Simulation summary

trigonal TiAgIrRu [P3m1] was studied in GGA-PBEsol, where its DOS near EF (about ±0.2 eV) equals 1.313 states/eV per atom, its mean carrier speed at the Fermi energy equals 2.544 10⁵ m/s, its Drude plasma energy ħω_p averaged over directions equals 4.392 eV, its ab-plane unscreened plasma frequency equals 4.866 eV, its unscreened plasma frequency along c equals 3.244 eV and its directionally averaged resistivity–mean free path product equals 7.920 10⁻¹⁶ Ω m². As measured, unstrained Li (phase not stated) has an electron–phonon coupling constant of 0.4 (recommended thermodynamic lambda). face-centered cubic lithium metal ((110) in-plane biaxial strain of +3.6%, no out-of-plane cell relaxation) was studied in r²SCAN, where its electron-phonon interaction constant lambda equals 0.347 and its electron mean free path λ (300 K) equals 13.05 nm. Measurements on ZnS (cubic, F-43m) at ambient pressure find an electron mass of 0.34 m_e. zincblende zinc sulphide (external pressure of 3 GPa) was studied in r²SCAN, where its electron effective mass equals 0.20 m_0. Within GGA-PBEsol, kotulskite (palladium monotelluride) (remark: without LO-TO splitting) is found to have a highest-frequency Γ mode without LO–TO splitting of 186 1/cm. In experiments on AlN (wurtzite, P63mc) at ambient pressure, the band gap is 6.2 eV (300 K, direct). w-aluminum nitride (external pressure of 4.5 GPa) was studied in PBE0@PBE, where its theoretical lowest direct bandgap equals 6.380 eV. Experimentally, Hf (P63/mmc) has a volume of 22.35 Å³/atom (diffraction). Within optB88-vdW, cubic Hf (hafnium) [Fm-3m] is found to have a cell volume per atom of 22.1 Å³ per atom. Measurements on unstrained Mg2Sn (antifluorite, Fm-3m) find a highest zone-centre phonon of 221 cm⁻¹ (ceramic, 300 K, Raman spectroscopy). antifluorite magnesium stannide [Fm-3m] (constrained to the Mg2Pb lattice) was studied in SCAN (remark: without LO-TO splitting), where its highest-frequency Γ mode without LO–TO splitting equals 208 1/cm. In experiments on Rb (bcc, Im-3m) at ambient pressure, the resistivity is 12.5 μΩ cm (293.15 K). Within r²SCAN, Rb [Im-3m] (at 4.5 GPa) is found to have a ρ(300 K) of 9.6 μΩ-cm. In experiments on unstrained MgO (magnesia, Fm-3m), the band gap is 7.8 eV. MgO [Fm-3m] (+6.75% shear strain between [001] and [110]) was studied in GW (G0W0@PBE), where its theoretical lowest direct bandgap equals 6.832 eV. Within r²SCAN, orthorhombic CuIrMo2 [Pmm2] is found to have an a-axis lattice constant of 2.720 angstrom, a b-axis length of 4.371 angstrom, a unit-cell edge length c of 4.782 angstrom, a ρ_calc of 13.07 g/cm^3 and an average nearest-neighbor distance ⟨dNN⟩ of 2.685 angstrom. tetragonal GaAl2P2As [I-4m2] was studied in GFN1-xTB (tight binding), where its incompressibility equals 68 GPa. rhombohedral WSiC2 [R3m] was studied in GGA-PBEsol, where its cell volume per atom equals 11.5 Å³ per atom.